Computed values

| Crystal | Symmetry | System | Theory | Remark | Result | experimental value |
|---|---|---|---|---|---|---|
| Nb2Ru3Ge2 | R3m | - | PET-OMat-S (machine-learned potential) | - | elastic constant C44 70.83 GPa; highest zone-centre vibration of the computed cell 247.2 cm⁻¹; Poisson's ratio (Hill average) 0.332; longitudinal speed of sound in a polycrystal 5.751 km/s; transverse speed of sound in a polycrystal 2.886 km/s; elastic Debye temperature 380.6 K | - |
| HfNbCS | P-6m2, hexagonal | - | PET-OMAD-S (machine-learned potential) | - | elastic constant C44 144.4 GPa; Poisson's ratio (Hill average) 0.244; longitudinal speed of sound in a polycrystal 5.925 km/s; transverse speed of sound in a polycrystal 3.449 km/s; elastic Debye temperature 473.9 K | - |
| cadmoselite (cadmium selenide) | - | - | PBEsol+D3(BJ) | - | elastic constant C44 12.02 GPa; Poisson's ratio (Hill average) 0.388; longitudinal speed of sound in a polycrystal 3.611 km/s; transverse speed of sound in a polycrystal 1.547 km/s; elastic Debye temperature 173.2 K | C44 13 GPa (hexagonal, 298 K, ultrasound), Poisson's ratio 0.37, longitudinal speed of sound 3.86 km/s (300 K), transverse speed of sound 1.54 km/s (300 K), Debye temperature 181 K |
| CrMoGe2O4 | R-3m, rhombohedral | 1 + 1 superlattice | PET-OMat-S (machine-learned potential) | doubtful: it relaxed to a cell whose proportions differ from the given one's by over 8% | elastic constant C44 21.32 GPa; Poisson's ratio (Hill average) 0.345; longitudinal speed of sound in a polycrystal 5.356 km/s; transverse speed of sound in a polycrystal 2.604 km/s; elastic Debye temperature 365.2 K | - |
| Hf2TaNbMn4 | P4/mmm, tetragonal | 1 + 1 superlattice | PET-OMat-S (machine-learned potential) | - | elastic constant C44 49.10 GPa; Poisson's ratio (Hill average) 0.328; longitudinal speed of sound in a polycrystal 4.778 km/s; transverse speed of sound in a polycrystal 2.415 km/s; elastic Debye temperature 326.5 K | - |
| Y4Ru2Zn2BC | P4/mmm, tetragonal | 1 + 1 superlattice | MACE-MPA-0 (machine-learned potential) | - | elastic constant C44 21.76 GPa; Poisson's ratio (Hill average) 0.316; longitudinal speed of sound in a polycrystal 4.859 km/s; transverse speed of sound in a polycrystal 2.518 km/s; elastic Debye temperature 309.7 K | - |
| Ta4WRu3 | P4/mmm | - | PET-MAD-S 1.6 (machine-learned potential) | - | elastic constant C44 87.19 GPa; highest zone-centre vibration of the computed cell 189.6 cm⁻¹; Poisson's ratio (Hill average) 0.329 | - |
| Fe2Pt3Ni | P4/mmm, tetragonal | - | PET-OMat-S (machine-learned potential) | - | elastic constant C44 104.1 GPa; Poisson's ratio (Hill average) 0.289; longitudinal speed of sound in a polycrystal 4.324 km/s; transverse speed of sound in a polycrystal 2.356 km/s; elastic Debye temperature 326.5 K | - |
| NaCuMnTeSe | P3m1 | 1 + 1 superlattice | SevenNet-0 (machine-learned potential) | - | elastic constant C44 9.87 GPa; highest zone-centre vibration of the computed cell 195.7 cm⁻¹; Poisson's ratio (Hill average) 0.342; longitudinal speed of sound in a polycrystal 3.078 km/s; transverse speed of sound in a polycrystal 1.509 km/s; elastic Debye temperature 176.1 K | - |
| HfCoPdIn | P4/nmm, tetragonal | - | PET-OMat-S (machine-learned potential) | - | elastic constant C44 78.16 GPa; Poisson's ratio (Hill average) 0.361; longitudinal speed of sound in a polycrystal 4.222 km/s; transverse speed of sound in a polycrystal 1.967 km/s; elastic Debye temperature 258.6 K | - |
| VGeO2 | R-3m, rhombohedral | - | PET-OMat-S (machine-learned potential) | - | elastic constant C44 31.83 GPa; Poisson's ratio (Hill average) 0.355; longitudinal speed of sound in a polycrystal 5.936 km/s; transverse speed of sound in a polycrystal 2.817 km/s; elastic Debye temperature 403.3 K | - |
| Y2MoO2 | I4/mmm | - | SevenNet-0 (machine-learned potential) | - | elastic constant C44 3.29 GPa; highest zone-centre vibration of the computed cell 466.9 cm⁻¹; Poisson's ratio (Hill average) 0.384; longitudinal speed of sound in a polycrystal 4.104 km/s; transverse speed of sound in a polycrystal 1.778 km/s; elastic Debye temperature 220.5 K | - |
| AgAuZnGeTe4 | I-4, tetragonal | 1 + 1 superlattice | PET-OMat-S (machine-learned potential) | - | elastic constant C44 22.37 GPa; highest zone-centre vibration of the computed cell 196.3 cm⁻¹; Poisson's ratio (Hill average) 0.333; longitudinal speed of sound in a polycrystal 3.192 km/s; transverse speed of sound in a polycrystal 1.597 km/s; elastic Debye temperature 169.4 K | - |
| AuIn4Sb | R-3m, rhombohedral | - | PET-OMat-S (machine-learned potential) | - | elastic constant C44 4.47 GPa; Poisson's ratio (Hill average) 0.424; longitudinal speed of sound in a polycrystal 2.535 km/s; transverse speed of sound in a polycrystal 0.920 km/s; elastic Debye temperature 101.5 K | - |
| Sc4Au2TlCd | P4/mmm, tetragonal | 1 + 1 superlattice | SevenNet-l3i5 (machine-learned potential) | - | elastic constant C44 25.80 GPa; Poisson's ratio (Hill average) 0.376; longitudinal speed of sound in a polycrystal 3.311 km/s; transverse speed of sound in a polycrystal 1.474 km/s; elastic Debye temperature 177.6 K | - |
| AlB2-type ZrB2 | P6/mmm | - | PET-OMat-S (machine-learned potential) | - | elastic constant C44 250.6 GPa; Poisson's ratio (Hill average) 0.129; longitudinal speed of sound in a polycrystal 9.297 km/s; transverse speed of sound in a polycrystal 6.069 km/s; elastic Debye temperature 910.2 K | C44 247.5 GPa (single crystal, 300 K), Poisson's ratio 0.144 (AlB2 type), Debye temperature 910 K |
| tetragonal SiS2 | I-42d | - | r²SCAN | - | elastic constant C44 36.71 GPa; Poisson's ratio (Hill average) 0.207; longitudinal speed of sound in a polycrystal 5.109 km/s; transverse speed of sound in a polycrystal 3.106 km/s; elastic Debye temperature 363.1 K | - |
| HfTiNi3CuGa2 | P3m1, trigonal | 1 + 1 superlattice | PET-OMat-S (machine-learned potential) | - | elastic constant C44 51.85 GPa; highest zone-centre vibration of the computed cell 252.9 cm⁻¹; Poisson's ratio (Hill average) 0.323; longitudinal speed of sound in a polycrystal 5.031 km/s; transverse speed of sound in a polycrystal 2.575 km/s; elastic Debye temperature 355.6 K | - |
| germanium diselenide | I-42d, tetragonal | - | r²SCAN | - | elastic constant C44 23.13 GPa; Poisson's ratio (Hill average) 0.233; longitudinal speed of sound in a polycrystal 2.860 km/s; transverse speed of sound in a polycrystal 1.688 km/s; elastic Debye temperature 183.1 K | - |
| LiNbO3-type magnesium metatitanate | - | - | rigid-ion Morse (force field) | - | elastic constant C44 97.94 GPa; Poisson's ratio (Hill average) 0.274; longitudinal speed of sound in a polycrystal 9.266 km/s; transverse speed of sound in a polycrystal 5.170 km/s; elastic Debye temperature 788.0 K | MgTiO3 (R-3): Debye temperature 687 K (from elastic constants, from the density and sound velocities measured by Liebermann); MgTiO3 (ilmenite structure, R-3): longitudinal speed of sound 8.38 km/s (polycrystal), transverse speed of sound 4.49 km/s (polycrystal) |
| TiCdMg2 | P4/mmm, tetragonal | - | SevenNet-0 (machine-learned potential) | - | elastic constant C44 23.35 GPa; highest zone-centre vibration of the computed cell 232.0 cm⁻¹; Poisson's ratio (Hill average) 0.370 | - |
| NbWGa | I4mm | - | PET-OMat-S (machine-learned potential) | - | elastic constant C44 90.01 GPa; highest zone-centre vibration of the computed cell 239.2 cm⁻¹; Poisson's ratio (Hill average) 0.291; longitudinal speed of sound in a polycrystal 5.163 km/s; transverse speed of sound in a polycrystal 2.802 km/s; elastic Debye temperature 364.7 K | - |
| MoAs | I41md | - | PET-MAD-S 1.6 (machine-learned potential) | - | elastic constant C44 87.85 GPa; Poisson's ratio (Hill average) 0.268; longitudinal speed of sound in a polycrystal 5.768 km/s; transverse speed of sound in a polycrystal 3.247 km/s; elastic Debye temperature 424.8 K | - |
| wurtzite magnesia | P63mc, hexagonal | - | PET-OMat-S+D3(BJ) (machine-learned potential) | - | elastic constant C44 60.28 GPa; Poisson's ratio (Hill average) 0.336; longitudinal speed of sound in a polycrystal 7.760 km/s; transverse speed of sound in a polycrystal 3.859 km/s; elastic Debye temperature 565.3 K | MgO (Fm-3m): Poisson's ratio 0.18 (298 K); MgO (periclase, Fm-3m): Debye temperature 940 K (approximate value); MgO (rock salt, Fm-3m): longitudinal speed of sound 9.699 km/s (298 K, Hill average of single-crystal elastic constants, ultrasonic pulse), transverse speed of sound 6.014 km/s (300 K, Hill average of single-crystal constants, ultrasonic pulse) |